According to DFT-LDA, MgCd2PbO4 in Amm2 (remark: doubtful) has a direction-averaged hole mass m_h (harmonic mean) of 3.344 m_0. At the DFT (PBEsol) level, orthorhombic RuRhCo2Al4 in Pmm2 (+0.8% uniaxial strain along [010]) shows a unit cell dimension a of 2.920 Å, a unit-cell edge length b of 4.129 Å, a unit cell dimension c of 16.34 Å, a D_calc of 7.247 g/cm^3, an average distance from each atom to its closest neighbor of 2.478 Å and a shortest Rh–X distance (X in the first shell) of 2.507 Å. At the PBEsol+D3(BJ) level, trigonal SnSi7C8 in P3m1 shows a calculated minimum direct band gap of 2.463 eV. According to DFT-LDA, hexagonal MoWTe4 in P-6m2 has a calculated minimum direct band gap of 0.915 eV. At the PBE+D3(BJ) level, trigonal LiCu2 in P-3m1 shows a density of states N(E) averaged over approximately E_F ± 0.2 eV of 0.286 states/eV per atom and an average Fermi velocity of 9.480 10⁵ m/s. According to DFT (PBE), hexagonal PbGe3 in P63mc has a density of states N(E) averaged over approximately E_F ± 0.2 eV of 0.175 states/eV per atom. According to PBE+D3(BJ), LiAu3 in I4/mmm has a density of states N(E) averaged over approximately E_F ± 0.2 eV of 0.222 states/eV per atom and an average Fermi velocity of 11.11 10⁵ m/s. According to r2SCAN meta-GGA, monoclinic RuCo3 in C2/m has a magnetic moment of 1.65 μ_B/atom. According to SevenNet-0 (machine-learned potential), trigonal Au5CoSn6 in P-3m1 has a lowest zone-center optical phonon frequency (negative if imaginary) of 22.05 1/cm. According to MACE-MPA-0 (machine-learned potential), monoclinic Ge2Bi2SeSTe3 in Cm (at 2 GPa) has an atomic volume of 29.1 Å³/atom. According to PBE+D3, trigonal Bi3Se2S in P-3m1 has a calculated bandgap of 0.00 eV. At the r2SCAN+D3(BJ) level, monoclinic Mg2CdSn5O8 in Pm shows a shortest Cd–X distance (X in the first shell) of 2.255 Å and a largest Cd–ligand distance in the first coordination shell of 2.292 Å. At the DFT (PBEsol) level, PbBi2ZrO6 in I-42m shows an atomic volume of 15.7 Å³/atom. At the DFT (PBE) level, tetragonal Sr2ZrSnO6 in I4/m (+2% biaxial strain in the (110) plane, other dimensions held) (remark: doubtful) shows an effective mass of electrons of 0.45 m_0. According to r2SCAN meta-GGA, TaNb3W4Mo4 in Cm (-3% uniaxial strain along [100]) (remark: doubtful: the k-mesh, or the interpolation on it, may be too coarse) has a density of states N(E) averaged over approximately E_F ± 0.4 eV of 0.524 states/eV per atom. According to GW (G₀W₀@PBE), trigonal ScGaN2 in P3m1 (on the lattice of InGaN2) has a calculated bandgap of 2.72 eV. According to SevenNet-0 (machine-learned potential), trigonal Co2PtSi6 in P-3m1 has a c44 of 17.84 GPa, a VRH Poisson's ratio of 0.442, a longitudinal sound velocity v_l (polycrystalline) of 5.468 km s⁻¹, a polycrystalline transverse sound velocity of 1.767 km s⁻¹ and a Debye temperature (elastic) of 248.6 K. According to DFT (PBEsol), hexagonal SrHfSi3O9 in P-6c2 has an atomic volume of 13.6 Å³/atom. At the PET-OMat-S (machine-learned potential) level, orthorhombic Tl2Ga2SeTe3 in Fmm2 (-1% biaxial strain in the (100) plane) shows an atomic volume of 31.0 Å³/atom. According to DFT-LDA, orthorhombic ZnHgSTe in Pmm2 (+4.5% shear strain between [100] and [001]) (remark: without LO-TO splitting) has a highest phonon wavenumber at q = 0 (without LO–TO splitting) of 259 1/cm. At the DFT (PBE) level, rhombohedral BiScO3 in R3c shows an atomic volume of 14.1 Å³/atom. Experimentally, BiScO3 (C2) has a volume of 13.73 Å³/atom (diffraction). According to PET-MAD-S 1.6 (machine-learned potential), trigonal ZrHfMo4N6 in P-3m1 (-3% uniaxial strain along [0001]) has a strain-induced change in total energy of 13.18 meV atom⁻¹ and a uniaxial stress (tension positive) of -12.78 GPa. At the DFT-LDA level, monoclinic Ge4C in C2/m shows a lowest zone-center optical phonon frequency (negative if imaginary) of 72.09 1/cm. According to DFT (PBE), rhombohedral Ho2Y2Ni9Ge5 in R-3m has an atomic volume of 15.3 Å³/atom. At the SevenNet-l3i5 (machine-learned potential) level, hexagonal MoSi2 in P6222 (on the lattice of CrSi2) shows a lowest zone-center optical phonon frequency (negative if imaginary) of 105.5 1/cm. At the r2SCAN+D3(BJ) level, tetragonal RbPb2I5 in I4/mcm (remark: doubtful: it includes the strain energy of another functional's geometry) shows a formation energy per atom of -1.23 eV per atom. At the DFT (PBEsol) level, hexagonal Ti6GaSb in P-6m2 (at 10 GPa) shows a density of states N(E) averaged over approximately E_F ± 0.2 eV of 0.961 states/eV per atom. At the r2SCAN meta-GGA level, hexagonal Zr3Al3C5 in P63/mmc (at 3 GPa) shows a unit cell dimension a of 3.333 Å, a unit cell dimension c of 27.48 Å, a D_calc of 5.208 g/cm^3, an average distance from each atom to its closest neighbor of 2.133 Å, a shortest Zr–X distance (X in the first shell) of 2.295 Å and a largest Zr–ligand distance in the first coordination shell of 2.481 Å. In the lab, Zr3Al3C5 (P63/mmc) at ambient pressure shows a = 3.347, c = 27.642 Å (powder, X-ray diffraction) and a density of 5.02 g/cm³ (ceramic). At the r2SCAN meta-GGA level, orthorhombic V2HfTa2C5 in Immm (-0.8% biaxial strain in the (010) plane) (remark: doubtful: the k-mesh, or the interpolation on it, may be too coarse) shows a density of states N(E) averaged over approximately E_F ± 0.2 eV of 0.357 states/eV per atom. According to DFT (PBE), hexagonal AgCdN in P63/mmc (on the lattice of AgZnN) has a density of states N(E) averaged over approximately E_F ± 0.2 eV of 0.266 states/eV per atom. At the DFT-LDA level, h-BN in P63/mmc (+2.4% biaxial strain in the (0001) plane) shows a strain-induced change in total energy of 33.50 meV atom⁻¹ and a mean biaxial stress (tension positive) of 24.13 GPa. According to DFT (PBE), orthorhombic CaTaNb2O6 in Amm2 has a formation energy per atom of -2.28 eV per atom.